First-principles data

Calculations on tetragonal Hf2GeSiO8 (space group I-4) with SevenNet-l3i5+D3(BJ) (machine-learned potential) yield a volume of 10 A^3/atom.
With optB86b-vdW, we obtain for tetragonal PbSnGe2 (space group P-4m2) a volume of 31 A^3/atom.
With MACE-MPA-0 (machine-learned potential), we obtain for orthorhombic Pb3Si5 (space group Pmm2) (+0.5% uniaxial strain parallel to [100]) a volume of 28 A^3/atom.
Calculations on GdPt3 (space group Pm-3m) with GGA-PBEsol yield a volume of 17 A^3/atom. Measurements on it find a volume of 17.12 Å³/atom (diffraction).
Calculations on Zn5S3Te2 (space group I-4m2) with PBEsol+D3(BJ) yield a volume of 22 A^3/atom.
Calculations on rhombohedral Pb2FeNb6O18 (space group R3) with PBE+U yield a volume of 15 A^3/atom.
With GFN1-xTB (tight binding), we obtain for rhombohedral Ga5AlN6 (space group R3) (under biaxial strain of -0.8% in the (0001) plane) a volume of 13 A^3/atom.
With PBE+D3(BJ), we obtain for orthorhombic Zn3S2Se (space group C222) a volume of 18 A^3/atom.
With GGA-PBEsol, we obtain for orthorhombic GaSc5N6 (space group Amm2) (under biaxial strain of -1% in the (001) plane) a volume of 13 A^3/atom.
Calculations on rhombohedral Cs6OCl4 (space group R-3c) (+2% uniaxial strain parallel to [0001]) with MACE-MPA-0 (machine-learned potential) yield a volume of 41 A^3/atom. When unstrained Cs6OCl4 (R-3c) is measured, the volume is 38.18 Å³/atom (diffraction).
Calculations on TiTa2Nb2N5 (space group R3m) with GGA-PBE yield a volume of 11 A^3/atom.
Calculations on orthorhombic titanium monosilicide (TiSi) (space group Cmmm) (-0.8% uniaxial strain parallel to [001]) with GGA-PBE yield a volume of 15 A^3/atom.
Calculations on rhombohedral Mg2InGa3O8 (space group R-3m) with GGA-PBEsol yield a volume of 11 A^3/atom.
With GGA-PBE, we obtain for antifluorite lithium selenide a volume of 18 A^3/atom. As measured, it has a volume of 18.05 Å³/atom (diffraction).
With PET-MAD-S 1.6 (machine-learned potential), we obtain for Al4C2Ge (space group R3m) a volume of 14 A^3/atom.
With GGA-PBE, we obtain for tetragonal Si2CGe (space group P-4m2) (+1% uniaxial strain parallel to [110]) a volume of 16 A^3/atom.
With GGA-PBEsol, we obtain for BaMgGe (space group F-43m) a volume of 32 A^3/atom. Experimentally, BaMgGe (P4/nmm) has a volume of 28.42 Å³/atom (diffraction).
Calculations on Sn2WSiO8 (space group R3m) with r²SCAN yield a volume of 27 A^3/atom.
With LDA, we obtain for rhombohedral InBSb2 (space group R3m) a volume of 25 A^3/atom.
Calculations on monoclinic Mg3Ga2N4 (space group C2/c) with PET-OMat-S (machine-learned potential) yield a volume of 12 A^3/atom.
Calculations on CuAu-I AlInAs2 (+0.8% uniaxial strain parallel to [110]) with PET-OMAD-S (machine-learned potential) yield a volume of 25 A^3/atom.
With PET-OMAD-S (machine-learned potential), we obtain for Ti8Al4CN3 (space group P2/m) (+1% biaxial strain in the (001) plane) a volume of 13 A^3/atom.
With SevenNet-l3i5 (machine-learned potential), we obtain for trigonal VTaTiC3 (space group P3m1) a volume of 10 A^3/atom.
With GGA-PBEsol, we obtain for orthorhombic NbWO4 (space group Cmmm) a volume of 11 A^3/atom.